Computed values

Compound, Space group, System, Functional, Remark, Result, measured
Sr-Mg-Zn-Ga compound SrMgZnGa2, I-4m2, pressurized to 1 GPa, PET-OMat-S (machine-learned potential), without LO-TO splitting, highest-frequency Γ mode without LO–TO splitting 237 cm⁻¹, -
SnGe2N4, Imma, -, r2SCAN, -, average electron effective mass 0.17 m0, -
ordered Cs0.5K0.5AsO2, C2, -, SevenNet-0 (machine-learned potential), -, formation energy from the elements -1.5 eV/atom, -
titanium gallium carbide (Ti6Ga2C), P4/mmm, "uniaxial ε_[001] = +2%, ε⊥ = 0", PBEsol, without LO-TO splitting, highest-frequency Γ mode without LO–TO splitting 723 cm⁻¹, -
Ti3NbCo4Ni2Al2, Cm, -, PBEsol, -, shear sound speed (polycrystalline) 2.934 km s⁻¹; Debye temperature (elastic) 421.3 K, -
CaF2, Fm-3m, +1% biaxial strain in the (110) plane, PBEsol, without LO-TO splitting, highest-frequency Γ mode without LO–TO splitting 317 cm⁻¹, "unstrained CaF2 (fluorite, Fm-3m): highest zone-centre phonon 323 cm⁻¹ (single crystal, 300 K, Raman spectroscopy)"
Ti-Ru-Al compound Ti2Ru3Al, Cmmm, -, r2SCAN, -, calculated density 8.413 g/cc; mean nearest-neighbor separation 2.612 Å; lattice constant a 4.280 Å; cell parameter along the b axis 12.86 Å; lattice constant c 3.055 Å; mean distance between the titanium site and the 14 closest atoms 2.808 Å, -
YPt4Ag, F-43m, -, r2SCAN, -, formation energy from the elements -0.8 eV/atom, -